CuLuO<sub>3</sub> (Pbcm) was studied in HSE, where its calculated smallest direct gap equals 2.615 eV and its median energy of the optical transitions equals 4.871 eV.
gamma-Ta<sub>2</sub>Ba<sub>4</sub>O<sub>9</sub> (P6<sub>3</sub>/m) (-1.2% uniaxial strain along [1-100]) was studied in HSE, where its calculated smallest direct gap equals 5.589 eV.
Within evGW0@r²SCAN, AlAgMgSe<sub>3</sub> (Cm) (-2% uniaxial strain along [010]) is found to have a calculated smallest direct gap of 2.395 eV.
Within evGW@r²SCAN, La<sub>2</sub>Na<sub>2</sub>SbCl<sub>5</sub> (I4/mmm) is found to have a calculated smallest direct gap of 0.613 eV.
Within MVS, CdK<sub>2</sub>Si (Cmcm) is found to have a calculated smallest direct gap of 0.655 eV.
Within GLLB-SC, rubidium dibromoiodide (R-3m) is found to have a calculated smallest direct gap of 3.941 eV.
Within DD-RSH-CAM, Li10Zn4O9 (P42/nmc) (+0.5% biaxial strain in the (001) plane) is found to have a calculated smallest direct gap of 6.129 eV.
MgGeAl<sub>2</sub>In<sub>2</sub>O<sub>8</sub> (Cm) was studied in GGA-PBEsol, where its calculated smallest direct gap equals 2.581 eV.
Within PBE0@PBE, Y4HfZr3O14 (R-3m) (-3% biaxial strain in the (0001) plane) is found to have a calculated smallest direct gap of 5.243 eV.
Na3Ag3Sb2 (R-3m) was studied in r²SCAN, where its calculated smallest direct gap equals 0.851 eV.
silicon monotelluride (Cmc2<sub>1</sub>) (+0.75% uniaxial strain along [001]) was studied in SCAN0, where its calculated smallest direct gap equals 1.946 eV.
cubic barium zirconate (Pm-3m) (-3% biaxial strain in the (110) plane, other dimensions held) was studied in GGA-PBEsol, where its calculated smallest direct gap equals 3.260 eV. As measured, unstrained BaZrO3 (cubic perovskite, Pm-3m) has a smallest direct gap of 4.89 eV (UV-visible transmittance).